First-principles data

compound, symmetry, functional, theoretical band gap [eV], measured
Al6TeO12, P-31c, hybrid DFT (HSE06), 5.06, -
RbBi(CO3)2, P21, rev-vdW-DF2, 3.82, -
Cu4VO5, P1, DFT (r2SCAN), 0.00, -
Mg3CdTe4, P-43m, DD-r2SCANH with spin-orbit coupling, 3.09, "Mg3CdTe4 (alloy, F-43m): band gap 2.8 eV (film)"
RbKHgGe, Ama2, hybrid DFT (HSE06), 0.50, -
Rb2Ba2Mg7Ga4F24, P-3m1, DFT (r2SCAN), 4.73, -
Al9PbBi2Sb7Te, R3m, DFT (r2SCAN), 0.88, -
Cs2Rb3KTa2O8, R3, PBE0, 5.64, -
VReS4, Pmma, hybrid DFT (HSE06), 1.10, -
NaInSb4, F222, hybrid DFT (HSE06), 1.36, -
Ca3WN3, Cmcm, DFT (r2SCAN), 0.00, -
CaLaO(O2)F, Cm, hybrid DFT (HSE06), 5.59, -
GeI2, P63/mmc, hybrid DFT (HSE06), 2.15, GeI2 (P-3m1): band gap 2.59 eV (optical measurement)
α-GeTe, -, hybrid DFT (HSE06), 0.75, band gap 0.6 eV (distorted rock salt)
Sr2PbTiO6, P21/c, hybrid DFT (HSE06), 3.22, -
BaNiF6, R-3m, DFT (r2SCAN), 2.20, -
Pb4Zr3TiO12, R3m, hybrid DFT (HSE06), 4.06, -
BeGa2Se4, I-4, DD-r2SCANH with spin-orbit coupling, 3.09, -
CsAgSnTe3, C2/c, hybrid DFT (HSE06), 0.74, -
Mg3NiO4, Pm-3m, r2SCAN+U, 3.90, -
ordered InAs0.6P0.4, Imm2, hybrid DFT (HSE06), 0.78, "InAs0.6P0.4 (alloy, F-43m): band gap 0.79 eV (film, 77 K, photoluminescence)"
MgAl3SiP5, P21, DD-r2SCANH, 2.77, -
Mg9Be6O4N7F, P1, hybrid DFT (HSE06), 4.86, -
BiCd2BF4, C2, hybrid DFT (HSE06), 1.55, -